MACE-MPA-0 (machine-learned potential) run on CdSc2SiO6 in R3 finished: formation energy per atom = -2.83 eV per atom
DFT (PBEsol) run on TaV3Au8 in Immm (remark: doubtful) finished: formation energy per atom = 0.01 eV per atom
DFT (LDA) run on InAl5As3P3 in P3m1, no. 156 finished: formation energy per atom = -0.47 eV per atom
DFT (PBEsol) run on potassium uranate (K2UO4) in Cmmm, no. 65 finished: formation energy per atom = -2.67 eV per atom; vs lab value: K2UO4 (I4/mmm): formation enthalpy -1920 kJ/mol (298.15 K, solution calorimetry)
SevenNet-l3i5 (machine-learned potential) run on ZnAl2SnO6 in R3, no. 146, R3 order with 23% unlike pairs finished: formation energy per atom = -2.19 eV per atom
r2SCAN+rVV10 run on Hf3IrPdIn3 in P-6, no. 174 (remark: doubtful: it includes the strain energy of another functional's geometry) finished: formation energy per atom = -0.64 eV per atom
BEEF-vdW run on FeNiAs in P-62m, no. 189 (remark: not the ground state; doubtful) finished: formation energy per atom = -0.11 eV per atom
DFT (PBEsol) run on Y3MnAl3Ga2 in P-62m, no. 189 finished: formation energy per atom = -0.56 eV per atom